Simulation summary

DFT (PBEsol) gives the (111) face of isoferroplatinum (Pt3Fe) (d_slab = 4.5 Å) (remark: not the ground state) a magnetic moment of 1.02 μB per atom.

DFT (PBE) gives the (110) surface of FeCoPt2 (Pmmm) (8.8 Å film) (remark: doubtful) a magnetic moment of 1.43 μB per atom.

DFT (PBEsol) gives trigonal CoPdNi (P3m1) a magnetic moment of 0.92 μB per atom.

DFT (LDA) gives a slab cut parallel to the (110) plane of ScN (approximately 10 Å thick, with Ti on the outermost Sc sites) a magnetic moment of 0.06 μB per atom.

DFT (PBEsol) gives Cu3Au-type Ni3Pt(111) (d_slab = 6.2 Å) a magnetic moment of 0.62 μB per atom.

DFT (PBE) gives L10 FeNi(110) (d_slab = 5.2 Å) a magnetic moment of 1.77 μB per atom.

RPBE predicts that PdIrCo3 (P2/m) has a magnetic moment of 1.20 μB per atom.

DFT (LDA) gives the (110) surface of Fe3CoB2 (Fmm2) (5.3 Å film) a magnetic moment of 1.08 μB per atom.

DFT (PBE) predicts that tetragonal ZnCdNi4O8 (I-4m2) has a magnetic moment of 0.29 μB per atom.

LDA+U predicts that the (110) surface of Cs2NaFeF6 (Fm-3m) (6.1 Å film) has a magnetic moment of 0.50 μB per atom.

DFT (PBEsol) gives rhombohedral LiFeO2(11-20) (R-3m) (d_slab = 8.4 Å) a magnetic moment of 0.58 μB per atom.

DFT (PBEsol) predicts that tetragonal Fe2CoMn (P4/mmm) has a magnetic moment of 1.85 μB per atom.

DFT (PBEsol) predicts that orthorhombic RuCoCuAl3(010) (Amm2) (d_slab = 4.1 Å) has a magnetic moment of 0.05 μB per atom.

DFT (PBEsol) predicts that Fe3Ni2 (Fmmm) has a magnetic moment of 1.65 μB per atom. In experiments on Fe0.6Ni0.4 (alloy, Fm-3m), the saturation moment per atom is 1.673 μB (5 K, SQUID magnetometry).

DFT (PBEsol) predicts that L10 FePt(110) (d_slab = 11.4 Å) has a magnetic moment of 1.64 μB per atom.

DFT (PBEsol) predicts that a slab cut parallel to the (110) plane of Ni (approximately 7 Å thick, with Cu on the outermost Ni sites) has a magnetic moment of 0.34 μB per atom.

vdW-DF gives B2 CoFe (Pm-3m) a magnetic moment of 2.27 μB per atom. In the lab, it shows a net moment of 2.42 μB/atom (at room temperature, by vibrating sample magnetometry, on an annealed powder).

DFT (PBE) gives monoclinic Fe3Se4(010) (C2/m) (d_slab = 6.8 Å) a magnetic moment of 0.67 μB per atom.

DFT (PBE) gives L10 MnGa(110) (d_slab = 11.3 Å) a magnetic moment of 1.20 μB per atom.

LDA (VWN) predicts that the (110) surface of FeAl (Pm-3m) (10.1 Å film) has a magnetic moment of 0.57 μB per atom.

DFT (PBE) gives the (001) surface of orthorhombic MnP (Pnma) (11.7 Å film) a magnetic moment of 0.85 μB per atom.

DFT (LDA) gives the (100) surface of CoNiCu (C2/m) (18.3 Å film) a magnetic moment of 0.69 μB per atom.

DFT (r2SCAN) predicts that alpha-Tb has a magnetic moment of 6.68 μB per atom. Experiment gives Tb (P63/mmc) a saturation moment per atom of 9.34 μB (low-temperature saturation magnetization).

DFT (PBEsol) gives rhombohedral Ca3NiTiO6 (R-3c) a magnetic moment of 0.18 μB per atom.